DFT results

Ag2HgSnS3Te in Cm / r²SCAN50 / calculated maximum bandgap in the neighbourhood of the Fermi energy 3.195 eV / calculated ε(lowest unoccupied) − ε(highest occupied) 3.195 eV
InGa2P3 in P2, neutral O interstitial, 24-atom cell / DD-PBE0 / calculated maximum bandgap in the neighbourhood of the Fermi energy 1.837 eV / calculated ε(lowest unoccupied) − ε(highest occupied) 1.837 eV
ScZn2SbO6 in R3, V_Sc⁰, 40-atom cell / SCAN0 / calculated maximum bandgap in the neighbourhood of the Fermi energy 2.861 eV / calculated ε(lowest unoccupied) − ε(highest occupied) 1.306 eV / total spin moment m_s of the cell 3 μB / largest local spin magnetic moment μ_spin 0.533 μB
MgCu2P2O8 in C2, neutral O vacancy (site 3 of 4), 52-atom cell / r²SCANh / calculated maximum bandgap in the neighbourhood of the Fermi energy 2.094 eV / calculated ε(lowest unoccupied) − ε(highest occupied) 0.176 eV / total spin moment m_s of the cell 6 μB / largest local spin magnetic moment μ_spin 0.772 μB
SrBiBS4 in P-1, H_i⁰, 28-atom cell / r2SCAN / calculated maximum bandgap in the neighbourhood of the Fermi energy 1.940 eV / calculated ε(lowest unoccupied) − ε(highest occupied) 0.000 eV
CsGdS2 in R-3m, neutral Cs vacancy, 28-atom cell / HSE06 / calculated maximum bandgap in the neighbourhood of the Fermi energy 2.879 eV / calculated ε(lowest unoccupied) − ε(highest occupied) 0.000 eV / total spin moment m_s of the cell 48 μB / largest local spin magnetic moment μ_spin 6.867 μB
LaTaO4 in Cmc2_1, Te_Ta, 25% Te / r²SCANh (remark: doubtful: the cell isn't fully relaxed) / calculated maximum bandgap in the neighbourhood of the Fermi energy 1.757 eV / calculated ε(lowest unoccupied) − ε(highest occupied) 1.129 eV / total spin moment m_s of the cell 1 μB / largest local spin magnetic moment μ_spin 0.187 μB
K2PdF6 in P-3m1, V_K⁰, 27-atom cell / HSE06 / calculated maximum bandgap in the neighbourhood of the Fermi energy 3.704 eV / calculated ε(lowest unoccupied) − ε(highest occupied) 0.000 eV / total spin moment m_s of the cell 1 μB / largest local spin magnetic moment μ_spin 0.141 μB
CaV2O5 in Pmmn, Sb_Ca, 1 in 4 / r2SCAN / calculated maximum bandgap in the neighbourhood of the Fermi energy 0.913 eV / calculated ε(lowest unoccupied) − ε(highest occupied) 0.000 eV
FrScSe2 in P6_3/mmc, Rb_Fr, 1 in 8 / PBEsol / calculated maximum bandgap in the neighbourhood of the Fermi energy 1.205 eV / calculated ε(lowest unoccupied) − ε(highest occupied) 1.205 eV
Th3P4-type Th3As4 / HSE06 / calculated maximum bandgap in the neighbourhood of the Fermi energy 0.612 eV / calculated ε(lowest unoccupied) − ε(highest occupied) 0.612 eV; vs lab value: band gap = 0.43 eV (experimental value quoted from the Gmelin handbook)
Cd2SeTe in Pmc2_1, S_Se, 1 in 8 / GW (G0W0@r²SCAN) / calculated maximum bandgap in the neighbourhood of the Fermi energy 1.278 eV / calculated ε(lowest unoccupied) − ε(highest occupied) 1.278 eV